Simulation summary

[PBEsol] Ga5AlN6 in R3, no. 146, -0.5% uniaxial strain along [0001]: volume = 11.2 Å³ per atom
[LDA] WPCl in P-6m2, at 1 GPa: volume = 16.2 Å³ per atom
[PBEsol] Ga5AlP6 in Cm, no. 8, -2% biaxial strain in the (001) plane: lattice constant a = 6.531 Å, lattice constant b = 11.31 Å, lattice constant c = 6.710 Å, density = 3.976 g/cm³, mean distance to the nearest neighbour = 2.326 Å, shortest distance from Ga to its first shell of neighbours = 2.325 Å
[MACE-MPA-0 (machine-learned potential)] In3Al3N4P2 in P3m1, no. 156, at 9 GPa: volume = 14.9 Å³ per atom
[MACE-MPA-0 (machine-learned potential)] ScBiO3 in P63/mmc: volume = 15.5 Å³ per atom [measured: ScBiO3 (C2): volume = 13.73 Å³/atom (diffraction)]
[PBEsol] SnSiO4 in I-4, on the lattice of GeSiO4: mean electron effective mass = 0.53 electron masses
[SCAN] In3AlAs4 in R3m, no. 160: calculated smallest direct gap = 0.360 eV
[PBEsol] La2RuNiO6 in P4/mmm (remark: doubtful): largest spin moment on one atom = 0.285 μB
[LDA] monoclinic NiP2 in C2/c, +1.6% biaxial strain in the (100) plane (remark: doubtful: the gap is so narrow that the bands may be inverted): hole mass (harmonic mean over directions) = 0.176 m_e
[PBEsol] L12 Pt3Al: density of states within about 0.2 eV of the Fermi level = 0.655 states/eV per atom, mean Fermi velocity = 3.862 10⁵ m/s
[LDA (VWN)] 2H-MoTe2 in P63/mmc, at 0.5 GPa: hole mass (harmonic mean over directions) = 1.471 m_e
[rev-vdW-DF2] W2Sn2SeTe7 in Pm, no. 6: mean distance from the Sn site to its 8 nearest neighbours = 3.176 Å
[MACE-MPA-0 (machine-learned potential)] Pb2SnNbO6 in P4/mmm, no. 123 (remark: without LO-TO splitting): highest zone-center phonon frequency = 586 cm⁻¹
[PBE] Ba2ZrPbO6 in P4/mmm, no. 123, +3% biaxial strain in the (001) plane, other dimensions held: mean distance to the nearest neighbour = 2.339 Å, shortest distance from Zr to its first shell of neighbours = 2.071 Å, longest distance from Zr to its first shell of neighbours = 2.211 Å
[SCAN] alpha-Zr in P63/mmc: density of states within about 0.2 eV of the Fermi level = 0.876 states/eV per atom
[PBE] HfNb2O6 in C222: density = 3.569 g/cm³, mean distance to the nearest neighbour = 1.914 Å, lattice constant a = 5.764 Å, lattice constant b = 10.66 Å, lattice constant c = 6.972 Å, mean distance from the Nb site to its 4 nearest neighbours = 1.908 Å
[r2SCAN] KMnAs in P4/nmm, no. 129: transverse speed of sound in a polycrystal = 2.348 km/s, elastic Debye temperature = 265.4 K
[optB86b-vdW] HfZrWMo3 in R3m, no. 160, -3% biaxial strain in the (0001) plane: density of states within about 0.2 eV of the Fermi level = 0.499 states/eV per atom
[B3LYP] GaN in P6_3/mmc, no. 194: calculated smallest direct gap = 2.761 eV [measured: GaN (2H, P63mc): band gap = 3.39 eV (direct)]
[PBE] Ti3VO8 in Cm, +0.5% biaxial strain in the (001) plane: volume = 11.6 Å³ per atom
[PBE] NiO in R-3m: shear modulus (Hill average) = 75.91 GPa, Young's modulus (Hill average) = 201.6 GPa, elastic constant C11 = 292.7 GPa, elastic constant C12 = 140.6 GPa, elastic constant C13 = 154.8 GPa, elastic constant C33 = 270.7 GPa [measured: shear modulus = 90.5 GPa (trigonal, single crystal, 296 K, Hill average from single-crystal constants, ultrasonic pulse), Young's modulus = 231.9 GPa (single crystal, 298 K, Voigt-Reuss-Hill average of measured pseudocubic elastic constants)]
[r2SCAN] Zr6CN5 in P2/m, +2.4% uniaxial strain along [100]: density of states within about 0.4 eV of the Fermi level = 0.296 states/eV per atom, energy relative to the unstrained cell = 8.040 meV/atom, uniaxial stress, positive in tension = 8.913 GPa
[PET-OMat-S (machine-learned potential)] W2MoO9 in Cmmm: shear modulus (Hill average) = 107.3 GPa, Young's modulus (Hill average) = 264.3 GPa
[PBE] Ag2CuSn in P2_1/m, no. 11, -0.5% uniaxial strain along [001]: volume = 17.8 Å³ per atom